Crystal	Space group	System	observed	Method	Remark	Result
2H-tin disulfide	-	+1% biaxial strain in (0001), no Poisson relaxation	unstrained SnS2 (hexagonal, P-3m1): band gap 2.22 eV (300 K)	GW (G₀W₀@PBE)	-	calculated band gap E_g 2.00 eV
Ru3Ni	P-6m2	-	-	PBEsol	-	average DOS within approximately ±0.2 eV of the Fermi level 0.958 states/eV per atom; avg. Fermi velocity v_F 4.220 10⁵ m/s
chromium vanadate-III	-	-	ordered moment 2.1 μB (CrVO4 type, for Cr, neutron diffraction)	PBE	-	largest local magnetic moment (spin contribution) 2.302 μ_B; energy difference ΔE with respect to the Cmmm phase -55.68 meV per atom
SiSSe	#24	-	-	LDA	-	ΔH_f -0.57 eV per atom
NbWS4	-	two-dimensional (2D) nanosheet	-	PBEsol	-	average nearest-neighbor distance ⟨d_NN⟩ 2.411 Å; geometric thickness (center to center of the outermost atoms) 3.129 Å; lattice constant a 3.234 Å; b-axis lattice constant 5.611 Å; S-site bond length averaged over the 3 nearest neighbours 2.427 Å
hexagonal diamond (carbon)	-	-	-	LDA	-	frequency of the lowest Γ-point optical mode (negative values denote imaginary frequencies) 530.2 cm^-1
ordered In0.5Al0.5As0.5Sb0.5	#160	-	-	PBE+D3(BJ)	-	frequency of the lowest Γ-point optical mode (negative values denote imaginary frequencies) 44.05 cm^-1
LaAg	#221	-	volume 26.58 Å³/atom (diffraction)	PET-OMAD-S (machine-learned potential)	-	volume 26.7 Å³/atom
Ruddlesden-Popper strontium orthotitanate	-	biaxially strained by -1.5% in the (100) plane	-	r2SCAN	-	E_strain 5.914 meV per atom; average in-plane normal stress (+ tensile, − compressive) -4.792 GPa
ordered Ta0.5Nb0.5W	#6	-	-	SCAN	doubtful: it includes the strain energy of another functional's geometry	E − E(P2/m ordering) -5.077 meV per atom
HfZr2SiO8	#25	with the lattice vectors of HfZr2TiO8	-	mBJ	-	direction-averaged hole mass m_h (harmonic mean) 2.696 m₀
AlInO3	#161	-	-	PBEsol	-	direction-averaged hole mass m_h (harmonic mean) 2.700 m₀; modulus of rigidity (Hill average) 101.8 GPa; modulus of elasticity (Hill average) 257.2 GPa; elastic tensor component C11 375.9 GPa; elastic tensor component C12 155.3 GPa
CdMnS2	#8	with the lattice vectors of CdZnS2	-	PBEsol	-	largest local magnetic moment (spin contribution) 3.997 μ_B
SiSn	P3m1	-	-	GW (G₀W₀@PBE)	doubtful: the step to a band edge, which was taken from another method's bands, may not hold here	calculated band gap E_g 0.66 eV
BiSbSe3	#160	-	-	r2SCAN+D4	-	electron effective mass 0.15 m₀
Zr4CoIr3Sb4	P-43m	-	-	PBEsol	-	mass per unit volume 10.21 g/cc; average nearest-neighbor distance ⟨d_NN⟩ 2.664 Å; lattice constant a 6.231 Å; Zr-site bond length averaged over the 10 nearest neighbours 2.949 Å